First-principles data

At the CAM-B3LYP level, S_{I} in Sr2OI2 [Ibam] (substituted fraction x = 1/12) (remark: doubtful) shows a calculated widest gap near the Fermi level of 4.878 eV.
At the hybrid DFT (HSE06) level, V_{O}^0 (site 1 of 3) in Hf2PbSrO6 [Imm2] (supercell of 30 atoms) shows a calculated widest gap near the Fermi level of 2.064 eV and a calculated gap between filled and empty levels of 1.429 eV.
According to DFT (r2SCAN), P_{Se} in AlAgSSe [I212121] (substituted fraction x = 1/8) has a calculated widest gap near the Fermi level of 1.638 eV and a calculated gap between filled and empty levels of 0.321 eV.
At the DD-RSH-CAM level, P_{O} (3-fold site) in NiBaSe2O8 [R-3] (substituted fraction x = 1/32) shows a calculated widest gap near the Fermi level of 3.501 eV, a calculated gap between filled and empty levels of 3.501 eV, a net spin moment of the cell of 7 μB and a largest spin moment on one atom of 1.866 μB.
Measurements on undoped CdAs2 (I4122) find a band gap of 1.0 eV (298 K). At the DFT (r2SCAN) level, Ag_{As} in CdAs2 [I4122] (substituted fraction x = 1/16) shows a calculated widest gap near the Fermi level of 0.514 eV and a calculated gap between filled and empty levels of 0.514 eV.
According to hybrid DFT (HSE06), KMgH9C2O10 [P-1] has a calculated widest gap near the Fermi level of 6.770 eV and a calculated gap between filled and empty levels of 6.770 eV.
According to hybrid DFT (HSE06), S_{As} (site 2 of 5) in Al4Ga2As5Sb [Cm] (substituted fraction x = 1/15) has a calculated widest gap near the Fermi level of 1.594 eV and a calculated gap between filled and empty levels of 0.000 eV.
At the DSH level, V_{H}^0 (site 1 of 3) in YLiB4H16 [P-42m] (supercell of 44 atoms) (remark: doubtful) shows a calculated widest gap near the Fermi level of 4.351 eV.
At the HSEsol level, V_{F}^0 in ScOF [Fddd] (supercell of 48 atoms) shows a calculated widest gap near the Fermi level of 4.479 eV, a calculated gap between filled and empty levels of 1.572 eV, a net spin moment of the cell of 1 μB and a largest spin moment on one atom of 0.106 μB.
At the DFT-PBEsol level, P_{i}^0 in Al8NP7 [P-4m2] (supercell of 64 atoms) shows a calculated widest gap near the Fermi level of 0.760 eV and a calculated gap between filled and empty levels of 0.000 eV.
At the B1WC level, W_{Si} in K2NiF4-type Ca2SiO4 [I4/mmm] (substituted fraction x = 1/5) shows a calculated widest gap near the Fermi level of 2.872 eV, a calculated gap between filled and empty levels of 0.000 eV, a net spin moment of the cell of 2 μB and a largest spin moment on one atom of 1.401 μB.
In experiments on undoped GeO2 (rutile, P42/mnm), the band gap is 4.68 eV. According to DFT-PBEsol, Sb_{Ge} in GeO2 [I-4] (substituted fraction x = 1/12) has a calculated widest gap near the Fermi level of 1.818 eV and a calculated gap between filled and empty levels of 0.523 eV.
At the hybrid DFT (HSE06) level, a substitutional zinc impurity at the boron site in Ga₂BAs₂Sb [Cm, no. 8] (1 in 5) shows a calculated widest gap near the Fermi level of 1.306 eV and a calculated gap between filled and empty levels of 0.000 eV.
In the lab, undoped ZnTe (F-43m) shows a band gap of 2.26 eV. At the hybrid DFT (HSE06) level, Cd_{Zn} in ZnTe [P6422] (substituted fraction x = 1/12) shows a calculated widest gap near the Fermi level of 1.220 eV and a calculated gap between filled and empty levels of 1.220 eV.
According to r²SCAN+D3(BJ)-ATM, GeSiN2O [Pc] has a calculated widest gap near the Fermi level of 3.741 eV and a calculated gap between filled and empty levels of 3.741 eV.
Experiment gives undoped TiO2 (phase not stated) a band gap of 3.2 eV. At the hybrid DFT (HSE06) level, Hf_{Ti} in ramsdellite TiO2 [Pnma] (substituted fraction x = 1/8) shows a calculated widest gap near the Fermi level of 4.214 eV and a calculated gap between filled and empty levels of 4.214 eV.
At the DFT-PBEsol level, Te_{As} in AlGa3P2As2 [P-4m2] (substituted fraction x = 1/8) shows a calculated widest gap near the Fermi level of 1.028 eV and a calculated gap between filled and empty levels of 0.000 eV.
According to GW (G0W0 from r²SCAN), Bi2CaO6 [P-31m] has a calculated widest gap near the Fermi level of 2.707 eV and a calculated gap between filled and empty levels of 2.707 eV.
At the DD-RSH-CAM level, Cd substituting for Ta in M-type LuTaO4 [C2/c] (25% Cd) shows a calculated widest gap near the Fermi level of 2.465 eV, a calculated gap between filled and empty levels of 1.200 eV, a net spin moment of the cell of 3 μB and a largest spin moment on one atom of 0.762 μB.
According to PBEsol+D3, Te substituting for P in GaAlPAs [P3m1] (1 in 9) has a calculated widest gap near the Fermi level of 0.964 eV and a calculated gap between filled and empty levels of 0.000 eV.
At the LDA+U level, V_{Cu}^0 in CuK4RbO2Se [P4/mmm] (supercell of 36 atoms) shows a calculated widest gap near the Fermi level of 1.490 eV and a calculated gap between filled and empty levels of 0.000 eV.
At the HSE06+D3(BJ) level, In4Te2SeS [R3m] shows a calculated widest gap near the Fermi level of 0.883 eV and a calculated gap between filled and empty levels of 0.883 eV.
At the r²SCAN0 level, In7P5As2 [I-4m2] shows a calculated widest gap near the Fermi level of 1.989 eV and a calculated gap between filled and empty levels of 1.989 eV.
When undoped ZnO (P63mc) is measured, the band gap is 3.37 eV (powder, 10 K, photoluminescence). According to DFT (r2SCAN), Li substituting for Zn in ZnO [P3m1] (1 in 18) has a calculated widest gap near the Fermi level of 1.499 eV and a calculated gap between filled and empty levels of 0.000 eV.